Computed values

crystal  symmetry  system  method  remark  calculated electronic band gap [eV]  experiment
Ru2NiAl3  P-3m1, trigonal  (0001) in-plane biaxial strain of +3%  rSCAN  -  0.00  -
Pd4AgAl5  P4/mmm  -  r2SCAN  -  0.00  -
WMoPtNi  Pmmm, orthorhombic  -  HSE06  -  0.00  -
AgNO3  R-3c  -  vdW-DF2  -  1.57  -
RbLuTe2  R-3m, rhombohedral  keeping the CsLuTe2 lattice  HSE06  -  2.13  -
magnesium gallium selenide (MgGa2Se4)  P-42m, tetragonal  -  GW (G₀W₀@r²SCAN)  -  2.72  MgGa2Se4 (defect chalcopyrite-like, tetragonal, I-4): band gap = 2.96 eV (powder, 300 K, UV-Vis-NIR diffuse reflectance)
In5Al2As4P3  R3m  -  HSE06  -  1.05  -
ordered BaS0.5Se0.5  R-3m, rhombohedral  -  TASK  -  3.50  -
ordered In0.5Al0.5P  R3m, rhombohedral  (11-20) in-plane biaxial strain of +3%  M11  -  6.42  In0.5Al0.5P (alloy, F-43m): smallest direct gap = 2.69 eV (film, 5 K)
TaNbCN  P6_3mc, hexagonal  -  HSE06  -  0.00  -
Ag2CdSnSe4  I-42m  +4.5% biaxial strain in the (110) plane  MS2  -  0.00  -
La4Pd2Zn2BC  I4/mmm, tetragonal  +2.4% [100] uniaxial strain  r2SCAN  -  0.00  -
ordered PtS1.5Te0.5  P3m1, trigonal  -  MGGAC  doubtful: so small a gap may close between the k-points  0.04  -
MgCd2Se3  Cmc2_1, orthorhombic  (001) in-plane biaxial strain of +2%  MGGAC  -  2.45  -
TiTa3C2P2  P3m1  -  PBEsol  -  0.00  -
HfNbPtSe6  P3m1, trigonal  -  LDA  -  0.00  -